Computed values

Q: What does r2SCAN give for Al$_2$Te$_3$ [Cc, #9]?
A: The volume per atom is 32.8 Å3/atom.

Task: estimate the HSE06 result for CsAlS$_2$O$_8$ [P$\bar{3}$, #147].
Answer: computed direct gap E$_g$^dir 7.95 eV

Q: What does PBE give for MgGeTeO$_6$ [P312, #149]?
A: The formation energy is -1.58 eV per atom.

Task: estimate the r2SCAN result for Fe$_3$Ti$_2$Si [P6$_3$/mmc, #194].
Answer: ρ$_{calc}$ 6.25 g/cm³, E$_{coh}$ 5.16 eV per atom and density of states at the Fermi level 0.363 per eV per atom

Task: estimate the r2SCAN result for AgMgSc [P4/nmm, #129] (NSP calculation).
Answer: modulus of elasticity in shear 32 GPa and elastic modulus (E) 83 GPa

Task: estimate the r2SCAN+D4 result for YBr3 [P63/mmc].
Answer: computed band gap 3.11 eV

Q: What does r2SCAN+rVV10 give for IrNiPS$_3$ [P2$_1$, #4]?
A: The formation energy is -0.59 eV per atom.

Q: What does PBE give for Fe2ZrO3F4 [Pmna]?
A: The ρ$_{calc}$ is 2.82 g/cm³, the decomposition energy ΔE$_d$ (compound minus competing phases) is 200 meV per atom, the E$_{coh}$ is 5.29 eV per atom and the density of states at the Fermi level is 0.31 per eV per atom.

Q: What does HSE06 give for PdZnK$_2$F$_6$ [Fm$\bar{3}$m, #225]?
A: The E$_g$^HSE06 is 3.29 eV.

Task: estimate the PBE result for Cu3Au-type Cu$_3$Pt.
Answer: formation energy -0.14 eV per atom
Measurements on Cu3Pt (Pm-3m) find a formation enthalpy of -43.19 kJ/mol (powder, direct synthesis calorimetry).

Task: estimate the HSE06 result for AuRbO [I4/mmm, #139].
Answer: computed band gap 2.70 eV

Q: What does r2SCANh give for K2NaAlP2 [Ibam]?
A: The magnetization M is 0.00 μ_B/atom.

Task: estimate the PBEsol, at 300 K with vibrations result for AlMgSiN$_3$ [P2$_1$, #4].
Answer: V(300 K) from PBEsol including phonons 10.70 Å3/atom

Q: What does r2SCAN give for BiIn$_2$ [R$\bar{3}$m, #166]?
A: The magnetization M is 0.00 μ_B/atom.

Task: estimate the HSEsol result for SnTe [Pm-3m].
Answer: ρ$_{calc}$ 7.55 g/cm³ and decomposition energy ΔE$_d$ (compound minus competing phases) 262 meV per atom
Experiment gives SnTe (Fm-3m) a density of 6.45 g/cm³ (298 K).

Q: What does a learned potential, on a structure that the potential relaxed and DFT didn't give for CuSi2N3 [Cmc21]?
A: The V$_{MLIP}$ (MLIP-relaxed geometry, not DFT-relaxed) is 9.82 Å3/atom, the formation energy from a machine-learning potential on its own relaxed structure without DFT relaxation is -0.869 eV per atom and the ML-potential decomposition energy (negative if stable, structure relaxed by the potential and not by DFT) is 106 meV per atom.